CaGa₃Al [I4mm] was studied in r²SCAN, where its density ρ equals 4.545 g/cm^3, its avg. NN distance r_NN equals 2.686 Å, its a-axis length equals 4.342 Å, its cell parameter along the c axis equals 10.71 Å and its average distance from the Ca site to its 16 nearest neighbors equals 3.380 Å.

1T-palladium diselenide (at 2 GPa) was studied in optPBE-vdW, where its lowest optical phonon frequency at Γ (imaginary shown as negative) equals 106.8 1/cm.

Within r²SCAN-L, ZrTaMn₂ [Cmmm] is found to have a N(E) within ~0.4 eV of E_F of 0.835 states/eV per atom, a degree of spin polarisation around E_F of -35.60 % and a largest local magnetic moment (spin contribution) of 0.429 μB.

Ba₄As₂HBr [R3̄m] was studied in r²SCAN+D4 (remark: without LO-TO splitting), where its highest optical phonon frequency at Γ equals 658 1/cm.

Rh₄Zn₃Al [I4/mmm] was studied in HSE06, where its cell volume per atom equals 13.3 Å3/atom.

Within r²SCAN+SOC, ZrIr2Zn [P4/mmm] is found to have a ΔH_f of -0.71 eV/atom.

Cs2CaI4 [I4/mmm] was studied in r²SCAN+D3(BJ), where its ΔH_f equals -2.04 eV/atom.

FeCo₃Ni₂Zn₂N₂ [Fmmm] was studied in r²SCAN+rVV10, where its magnetization M equals 0.69 μ_B/atom.

PbHg₄Se₅ [Imm2] was studied in r²SCAN, where its ΔH_f equals -0.28 eV/atom.

SnGeSe₄ [C2] (-1% uniaxial strain along [100]) was studied in r²SCANh, where its cell volume per atom equals 30.0 Å3/atom.

Within GGA-PBEsol, YNiRh [P-6m2] (on the lattice of YNiCu) is found to have a bulk resistivity × MFP, basal plane of 134.7 10⁻¹⁶ Ω m² and a c-axis resistivity–mean free path product of 37.76 10⁻¹⁶ Ω m².

Within BEEF-vdW, YCuGe [P6₃mc] is found to have a cell volume per atom of 19.3 Å3/atom.

Within LDA, Na₂ScGaS₄ [I4̄] (remark: without LO-TO splitting) is found to have a highest optical phonon frequency at Γ of 373 1/cm.

Within HISS, Ti₈Pd [I4/mmm] is found to have a computed band gap of 0.00 eV.

Ti₆O [P3̄1m] (+2% biaxial strain in the (11-20) plane) was studied in HSE06, where its lowest optical phonon frequency at Γ (imaginary shown as negative) equals 166.2 1/cm.

Within GFN1-xTB (tight binding), HfSi₃C₄ [P4̄m2] (remark: doubtful: the cell is unstable against strain in DFT) is found to have a Voigt–Reuss–Hill shear modulus of 53.73 GPa, a Young's modulus E in the Hill approximation of 145.5 GPa, an elastic modulus C11 of 335.0 GPa, an elastic modulus C12 of 59.67 GPa, an elastic modulus C13 of 118.5 GPa and an elastic modulus C33 of 239.0 GPa.

Within HSE06, Cu2ZnIn2Se5 [Cm] is found to have a computed band gap of 0.77 eV.

C₄BiSbO₆ [Cm] was studied in r²SCAN+D4, where its hole effective mass m_h* harmonically averaged over directions equals 0.710 m_0.

Within SevenNet-l3i5 (machine-learned potential), Pb₂GeSSe₂ [Imm2] is found to have a ΔH_f of -0.42 eV/atom.

half-Heusler yttrium platinum antimonide was studied in optB88-vdW, where its computed band gap equals 0.00 eV. Experimentally, it has a band gap of 0.16 eV (high-temperature resistivity).

barium aluminum tantalate [Fm3̄m] was studied in LDA, where its computed min. direct gap equals 3.603 eV.

Within GGA-PBEsol, TaTi₂CN₂ [Cm] is found to have a N(E) within ~0.2 eV of E_F of 0.787 states/eV per atom, a degree of spin polarisation around E_F of 7.01 %, a Voigt–Reuss–Hill shear modulus of 152.7 GPa, a Young's modulus E in the Hill approximation of 388.2 GPa, a largest local magnetic moment (spin contribution) of 0.148 μB and a free-carrier plasma energy averaged over all directions of 3.308 eV.

SiSn [P-6m2] (at 1 GPa) was studied in r²SCAN, where its cell volume per atom equals 26.7 Å3/atom.

VMo [Pm-3m] was studied in BEEF-vdW, where its elastic modulus C44 equals 51.85 GPa, its free-carrier plasma energy averaged over all directions equals 7.685 eV, its ρ × λ (directional average) equals 6.171 10⁻¹⁶ Ω m², its VRH Poisson's ratio equals 0.355, its longitudinal wave velocity of the polycrystalline aggregate equals 6.145 km/s and its transverse wave speed c_T in a polycrystalline solid equals 2.914 km/s.